How well do first-principles methods describe BaTeO3 (P21/c)?

Band gap: calculated: r²SCAN+rVV10 4.22 eV; r2SCAN 4.29 eV; HSE06 5.08 eV | measured: 4.2 eV (powder, diffuse reflectance)
Highest zone-center phonon (calculated without LO-TO splitting): calculated: r2SCAN 765 cm⁻¹ | measured: 728 cm⁻¹ (powder, ATR infrared)
Direct gap: calculated: r2SCAN 4.32 eV; HSE06 5.08 eV; r²SCAN+rVV10 4.23 eV | measured: 4.3 eV (smallest direct gap, powder, diffuse reflectance)